HSE06@PBE run on Mg2ZnO3 (P3m1), P3m1 order with 17% unlike pairs finished: computed Eg^dir = 3.691 eV
DFT-r2SCAN run on Ta2O5 (Pmmn) finished: computed Eg^dir = 3.401 eV; vs measured: Ta2O5 (Amm2): band gap = 4.0 eV (powder, diffuse reflectance)